First-principles data

According to HSE06 hybrid DFT, AsBa$_{2}$CaNa$_{3}$P$_{2}$ (space group Amm2) has a computed smallest direct gap of 1.868 eV.

At the vdW-DF-cx level, AlGaZr (space group P4/nmm) shows an energy of formation of -0.54 eV per atom.

According to DFT-LDA, S$_{2}$ScY (space group P4/mmm) has a volume of 18.4 Å³ per atom.

According to HSE06+D3(BJ), NiS$_{2}$ (space group P$\bar{3}$m1) has a computed band gap of 0.00 eV. As measured, NiS2 (cubic pyrite, Pa-3) has a band gap of 0.3 eV (300 K, optical studies).

At the LAK level, LiAgB2S4 (space group I-4) (remark: doubtful) shows a hole mass (harmonic mean over directions) of 1.181 m_e.

According to HSE06 hybrid DFT, AgCu$_{2}$PS$_{4}$ (space group I$\bar{4}$2m) has a computed smallest direct gap of 2.542 eV.

At the PET-OMAD-S (machine-learned potential) level, ZnSnTe2 (space group R-3m) shows a shear modulus (Hill average) of 22.61 GPa, a Young's modulus (Hill average) of 58.97 GPa, an elastic constant C11 of 73.81 GPa, an elastic constant C12 of 35.29 GPa, an elastic constant C13 of 37.70 GPa and an elastic constant C33 of 84.29 GPa.

At the DFT (PBEsol) level, AuSb (space group P6$_{3}$/mmc) shows an electrons' mean free path at 300 K of 7.353 nm.

At the DFT (PBEsol) level, Ge$_{2}$Ni$_{2}$Sr (space group I4/mmm) shows a resistivity at 300 K of 29.2 μΩ cm.

According to DFT (PBEsol), CaZnGa4O8 (space group F-43m) has a mean electronic relative permittivity of 4.138, a mean lattice thermal conductivity at 300 K of 7.277 W/(m K), a mean lattice thermal conductivity at 300 K with a single isotope of each element of 7.314 W/(m K), a long-wavelength refractive index (mean over directions) of 2.034 and a birefringence (extraordinary less ordinary index) of 0.000.

According to PBEsol+D3, ordered Hg$_{0.25}$Zn$_{0.75}$Se$_{0.25}$Te$_{0.75}$ (space group P3m1) has a volume of 28.2 Å³ per atom.

At the OFR2 level, CaSnTe$_{2}$ (space group P4/mmm) shows a mean electron mass of 0.10 electron masses.